LAK gives LaBiTi2O6 (P4/mmm) (at 8 GPa) a volume of 12 Å3/atom.

DFT (PBE) predicts that Si2CN4 (Aea2) (-1.2% biaxial strain in the (001) plane) has a theoretical band-gap energy of 4.4 eV.

GW (G0W0@PBE) gives GeSi$_5$C$_6$ (No. 157) (+1% biaxial strain parallel to (10$\bar{1}$0), zero out-of-plane strain) a theoretical band-gap energy of 3.1 eV.

DFT-LDA predicts that a 2D sheet of Mo$_3$S$_4$Se$_2$ (in-plane strain: +0.5%, biaxial) has a wavenumber of the lowest-lying optical phonon at the Brillouin zone centre (negative if imaginary) of 112.2 cm⁻¹.

DFT-LDA predicts that CdSnO2 (P4mm) (remark: doubtful: the cell is unstable against strain in DFT) has an elastic stiffness constant C$_{11}$ of 45.63 GPa, an elastic stiffness constant C$_{12}$ of 80.31 GPa, an elastic stiffness constant C$_{13}$ of 21.44 GPa, an elastic stiffness constant C$_{33}$ of 29.13 GPa and an elastic stiffness constant C$_{44}$ of -21.09 GPa.

DFT (PBE) gives MgCd$_2$S$_2$Se (No. 156) a volume of 26 Å3/atom.

PBE+D3(BJ) gives In2TeSe (Cm) (-2.4% uniaxial strain along [100], other dimensions held) an average distance from each atom to its closest neighbor of 2.715 Å, a smallest first-neighbour distance of indium of 2.655 Å and a longest In bond length in the first coordination shell of 2.833 Å.

DFT (PBE) predicts that norsethite BaMgC$_2$O$_6$ (No. 166) (+2.25% biaxial strain parallel to (10$\bar{1}$0), zero out-of-plane strain) has a hole effective mass m$_h$* harmonically averaged over directions of 1.943 m0, an E(ε) − E(0) of 5.428 meV/atom and an average in-plane stress (tensile positive) of 3.281 GPa.

DFT-LDA gives TiPtSSe$_3$ (No. 156) (remark: doubtful) a N(E) within ~0.2 eV of E$_F$ of 0.269 states/eV per atom.

DFT (PBEsol) gives NaSbSeTe (No. 160) a volume of 28 Å3/atom.

AM05 predicts that TaN (P63/mmc) has a N(E) within ~0.2 eV of E$_F$ of 0.216 states/eV per atom.

PET-OMat-S (machine-learned potential) gives Sr$_2$MnS$_4$ (No. 139) an E$_f$ of -1.3 eV/atom.

DFT-LDA gives CsCeO$_2$ (No. 123) a volume of 21 Å3/atom.

PBE+D3(BJ) gives WMoS$_3$Se (No. 156) a theoretical E$_g$ (direct) of 1.125 eV.

DFT (r2SCAN) gives Ti2SiO6 (C2) (-1% uniaxial strain along [001]) (remark: doubtful) a conduction-band effective mass of 1.77 m0.

DFT-LDA predicts that CdMnSeTe (No. 160) (under uniaxial strain of +2% in the [0001] direction) (remark: not the ground state) has a magnetization M of 1.2 Bohr magnetons per atom.

non-SCC DFTB (tight binding) gives low cristobalite (SiO$_2$) (under uniaxial strain of +1% in the [110] direction) an E(ε) − E(0) of 0.261 meV/atom and a tension-positive uniaxial stress of 0.629 GPa.

DFT (PBEsol) predicts that Mn2Ni3Au3 (P-4m2) has a maximum spin magnetic moment on a single atom of 3.785 Bohr magnetons.

PBE+D3(BJ) gives ordered MoSe$_{1.75}$Te$_{0.25}$ (No. 6) ((001) in-plane biaxial strain of +3%) a unit cell dimension a of 5.884 Å, a unit-cell edge length b of 3.400 Å, a c lattice constant of 12.71 Å, a crystal density of 6.947 g cm⁻³, an average distance from each atom to its closest neighbor of 2.561 Å and a smallest first-neighbour distance of selenium of 2.541 Å.

PBE+D4 predicts that Al$_3$As$_2$Sb (No. 119) has an elastic stiffness constant C$_{13}$ of 48.75 GPa, an elastic stiffness constant C$_{33}$ of 96.85 GPa, an elastic stiffness constant C$_{44}$ of 46.69 GPa, a ν (Hill average) of 0.264, a hardness (Vickers, empirical estimate) of 5.527 GPa and a polycrystalline P-wave velocity of 5.389 km/s.

DFT (PBE) predicts that SrI$_2$ (No. 62) (under uniaxial strain of +1.5% in the [100] direction) has a volume of 45 Å3/atom. Experimentally, unstrained SrI2 (Pnma) has a volume of 42.38 Å³/atom (diffraction).

DFT (PBE) predicts that AlAs (+4.5% shear, axes [001] and [110]) has a conduction-band effective mass of 0.32 m0. In the lab, unstrained AlAs (zinc blende, F-43m) shows an electron mass of 0.71 m_e (density-of-states).

DFT-LDA predicts that GeCr2SiSe6 (R3) has a magnetization M of 0.6 Bohr magnetons per atom.

DFT (PBE) predicts that TiCu (No. 187) has a N(E) within ~0.2 eV of E$_F$ of 0.986 states/eV per atom and a ⟨v$_F$⟩ of 3.053 10⁵ m/s.